DFT results

AgAuMg2 (Fm-3m, cubic), +3% biaxial strain parallel to (111) by revPBE (remark: doubtful) => energy relative to the unstrained cell 14.93 meV/atom
HfGe2SiO8 (C2) by PBEsol => formation energy -2.27 eV/atom
Bi2In2Ni3 (C2/m, monoclinic), under biaxial strain of +4.5% in the (100) plane, other dimensions fixed by PBEsol => density of states within about 0.2 eV of the Fermi level 0.565 states/eV per atom, energy relative to the unstrained cell 41.78 meV/atom, mean in-plane stress, positive in tension 7.114 GPa
InSc4N5 (R-3m, rhombohedral), -1.5% biaxial strain parallel to (0001) by PET-OMAD-S (machine-learned potential) => energy relative to the unstrained cell 7.253 meV/atom, mean in-plane stress, positive in tension -6.904 GPa
GdYSi4 (I-4m2), +3.38% shear strain between [001] and [100] by PBEsol => mean distance to the nearest neighbour 2.549 Å, shortest distance from Y to its first shell of neighbours 2.994 Å, longest distance from Y to its first shell of neighbours 3.166 Å
pre-perovskite TiPbO3, ε_[001] = +1%, uniaxial by PBE => theoretical smallest direct gap 2.368 eV
MoHf3C4 (Pm-3m, cubic) by WC => theoretical band gap 0.00 eV
GaTe, two-dimensional structure by PBE => hole mass (harmonic mean over directions) 1.779 m_e, mean in-plane Young's modulus of the sheet 54.13 N/m
Mo2O3S3 (C2/m, monoclinic) by CHGNet 0.3.0 (machine-learned potential) (remark: doubtful: it relaxed to a cell whose proportions differ from the given one's by over 8%; without LO-TO splitting) => highest zone-center phonon 805 cm-1
Co9S8 (Fm-3m, cubic), -1.5% biaxial strain parallel to (110) by PBEsol => volume 13.0 Å³/atom [measured: unstrained Co9S8 (Fm-3m): volume = 14.39 Å³/atom (diffraction)]
WCu2Al (Fm-3m) by MACE-MPA-0 (machine-learned potential) => shear modulus (Hill average) 44.68 GPa, Young's modulus (Hill average) 124.7 GPa, elastic constant C11 216.7 GPa, elastic constant C12 190.7 GPa, elastic constant C44 95.30 GPa, Poisson's ratio (Hill average) 0.396
BiTeCl (P63mc, hexagonal) by rVV10 (remark: without LO-TO splitting) => highest zone-center phonon 186 cm-1
Cd4IrSr (Pmma, orthorhombic), +1.5% biaxial strain parallel to (001) by optB88-vdW => density of states within about 0.4 eV of the Fermi level 0.442 states/eV per atom
ZrCuBaO4 (I4mm, tetragonal) by PBE (remark: doubtful) => density of states within about 0.2 eV of the Fermi level 0.114 states/eV per atom
Ni8Ge3Si5 (Pm, monoclinic) by PET-OMat-S (machine-learned potential) => lowest optical phonon at the zone centre (negative if imaginary) 88.86 cm⁻¹
NiTa2S5, two-dimensional structure by PBEsol => lattice constant a 3.357 Å, lattice constant b 14.96 Å, mean distance to the nearest neighbour 2.328 Å, height between the outermost atoms 4.093 Å
VAgO3 (Fd-3m, cubic) by r2SCAN => electron effective mass 0.61 m_e
plattnerite (PbO2), ε_[001] = -2%, uniaxial by PBE (remark: without LO-TO splitting) => highest zone-center phonon 583 cm-1 [measured: unstrained PbO2 (P42/mnm): highest zone-centre phonon = 653 cm⁻¹ (Raman)]
ZnIr2Si2 (P-3m1, trigonal), +1.5% biaxial strain parallel to (0001) by optB88-vdW => density of states within about 0.2 eV of the Fermi level 0.319 states/eV per atom
GaIn2P3 (P3m1, trigonal) by r2SCAN => volume 23.9 Å³/atom
rorisite (CaFCl) (P4/nmm, tetragonal), +3.6% biaxial strain parallel to (100) by LDA (remark: doubtful) => hole mass (harmonic mean over directions) 1.542 m_e
Fe3Pt5 (Pm) by PBEsol => density 17.02 g/cm³, mean distance to the nearest neighbour 2.595 Å, lattice constant a 4.665 Å, lattice constant b 2.715 Å, lattice constant c 8.971 Å, β of the conventional cell 100.9 °
Hg4CdTe5 (I-4m2, tetragonal), +1.5% biaxial strain parallel to (100) by PBE => energy relative to the unstrained cell 2.860 meV/atom, mean in-plane stress, positive in tension 0.859 GPa
NiFeMn (P3m1, trigonal), +3.6% shear deformation between [0001] and [1-100] by vdW-DF-cx => theoretical band gap 0.00 eV
AlB2-type HoB2, -1% biaxial strain parallel to (0001) by PBE => lattice constant a 3.230 Å, lattice constant c 3.872 Å, density 8.852 g/cm³, mean distance to the nearest neighbour 2.139 Å, shortest distance from B to its first shell of neighbours 1.865 Å, longest distance from B to its first shell of neighbours 1.865 Å [measured: unstrained HoB2 (AlB2 type, P6/mmm): a = 3.281, c = 3.813 Å (polycrystal, X-ray diffraction); unstrained HoB2 (hexagonal, P6/mmm): density = 8.72 g/cm³]
TiSnPb2O6 (R3m, rhombohedral) by PBE => formation energy -1.72 eV/atom
2H-WSe2, +3.6% biaxial strain parallel to (0001) by PBE+D3(BJ) => theoretical band gap 0.72 eV [measured: unstrained WSe2 (2H, P63/mmc): band gap = 1.2 eV (bulk, indirect)]
orthorhombic Mn2Ca3O7 (Cmc21, orthorhombic) by PBEsol => electron effective mass 0.62 m_e
CuCaF4 (I4/mcm, tetragonal) by PBEsol => magnetic moment 0.17 μB/atom
W2TiHfO10 (Pmm2, orthorhombic) by LDA (remark: doubtful: it includes the strain energy of another functional's geometry) => formation energy -2.86 eV/atom
rock-salt NaBr (Fm-3m), +2% uniaxial strain along [001] by GW (G0W0@PBE) => theoretical smallest direct gap 6.380 eV [measured: unstrained NaBr (Fm-3m): band gap = 7.7 eV (single crystal)]
alpha-SnO (P4/nmm), +3.6% biaxial strain in the (001) plane by PBE+D3(BJ) => volume 18.2 Å³/atom [measured: unstrained SnO (P4/nmm): volume = 17.46 Å³/atom (diffraction)]